r²SCAN+U predicts that MnSn(BO3)2 (R-3) has a magnetization M of 0.00 μ_B/atom. In the lab, MnSn(BO3)2 (R-3) shows a saturation moment per atom of 0.502 μB (powder, in a saturating field, 1.8 K, saturation magnetization in fields up to 14 T). r²SCAN predicts that LaNdZr2O7 (Imma) (remark: 4f moments left out) has a magnetization M of 0.00 μ_B/atom. HSE06+D3 predicts that Mg2In2Se5 (P-3m1) has a magnetization M of 0.00 μ_B/atom. r²SCAN gives AuScO2 (P63/mmc) a magnetization M of 0.00 μ_B/atom. r²SCAN predicts that CrNiP (Pnma) has a magnetization M of 1.00 μ_B/atom. Measurements on it find a saturation moment per atom of 0.272 μB (polycrystal, 4.2 K, SQUID magnetometry). r²SCAN+rVV10 gives CdBeS2 (I-42d) a magnetization M of 0.00 μ_B/atom. r²SCAN gives FeCo2Al2 (I4/mmm) a magnetization M of 1.20 μ_B/atom. r²SCAN gives YZr2In (Cmcm) a magnetization M of 0.00 μ_B/atom. r²SCAN predicts that MgNi3C (Pm-3m) (remark: the magnetic order is undecided) has a magnetization M of 0.11 μ_B/atom. r²SCAN+U predicts that O'3-sodium nickel oxide (C2/m) has a magnetization M of 0.00 μ_B/atom. B3LYP predicts that Zn16AsO15 (Cm) has a magnetization M of 0.00 μ_B/atom. HSE06 gives CaSi(BO3)2 (R-3) a magnetization M of 0.00 μ_B/atom. r²SCANh gives Mg27Se26S (Fm-3m) a magnetization M of 0.00 μ_B/atom. r²SCAN predicts that Y4Ge3 (I-43d) has a magnetization M of 0.00 μ_B/atom. LDA predicts that AlB2-type TaB2 (P6/mmm) has a magnetization M of 0.00 μ_B/atom. r²SCAN+rVV10 predicts that Cd3TeSe2 (Fdd2) has a magnetization M of 0.00 μ_B/atom. r²SCAN gives LaY31Ag32 (Im-3m) a magnetization M of 0.00 μ_B/atom. r²SCAN+rVV10 predicts that NaSc3Te4 (I4/mmm) has a magnetization M of 0.00 μ_B/atom. r²SCAN+rVV10 predicts that Zr3AlO (Pm-3m) (remark: the magnetic order is undecided) has a magnetization M of 0.15 μ_B/atom. r²SCAN predicts that HoNiCu4 (P-6m2) (remark: 4f moments left out) has a magnetization M of 0.00 μ_B/atom. r²SCAN predicts that iron arsenide (FeAs) (P63/mmc) has a magnetization M of 0.00 μ_B/atom. r²SCANh gives Ba24Ge7O36(CO4) (I-4m2) a magnetization M of 0.00 μ_B/atom. r²SCAN gives Hf2Be2Tl (P4/mbm) a magnetization M of 0.00 μ_B/atom. r²SCAN predicts that YCoAl2 (Cmcm) has a magnetization M of 0.00 μ_B/atom.